Calculated properties

Compound & Symmetry & Method & Volume [Å³/atom] & experiment \\
\hline
orthorhombic Cu1 Na2 P1 & Cmcm & r²SCAN+rVV10 & 19.1 & volume 20.05 Å³/atom (diffraction) \\
SrTa2Cl12 & I-42d & r²SCAN+rVV10 & 27.4 & - \\
monoclinic Ba2 Bi1 S4 Tl1 & C2/m & r²SCAN+rVV10 & 30.4 & - \\
cubic Ag2 Co1 F6 Na1 & Fm-3m & r²SCAN+U & 12.5 & - \\
rhombohedral Bi2 Cd1 O6 Ti1 & R3 & HSE & 14.0 & - \\
tetragonal bismuth oxyselenide & I4/mmm & r²SCAN+rVV10 & 18.3 & volume 18.49 Å³/atom (diffraction) \\
In2Se3 & P-3m1 & HSE06+D3 & 24.7 & In2Se3 (R-3m): volume 27.85 Å³/atom (diffraction) \\
tetragonal Ca1 Cs2 S4 Sn1 & I-42m & r²SCAN & 31.9 & - \\
Ga2Br3Cl & Cm & r²SCAN+D4 & 30.8 & - \\
hexagonal hydrogen chloride & P-6c2 & r²SCAN+D4 & 19.9 & HCl (Cmc21): volume 19.77 Å³/atom (diffraction) \\
monoclinic oxalic acid & P2$_{1}$/c & r²SCAN+D4 & 9.2 & volume 9.81 Å³/atom (298 K, diffraction) \\
LiSrBi2Br & Cmcm & r²SCAN+rVV10 & 29.8 & - \\
monoclinic C2 K2 N7 Na3 & C2/m & r²SCAN & 15.1 & - \\
orthorhombic zinc orthotitanate & Imma & r²SCAN & 10.8 & Zn2TiO4 (P4322): volume 10.81 Å³/atom (diffraction) \\
Ba3PI3 & Pm-3m & r²SCAN+rVV10 & 45.0 & - \\
hexagonal barium oxychloride & P6$_{3}$mc & r²SCAN+rVV10 & 29.3 & volume 29.31 Å³/atom (diffraction) \\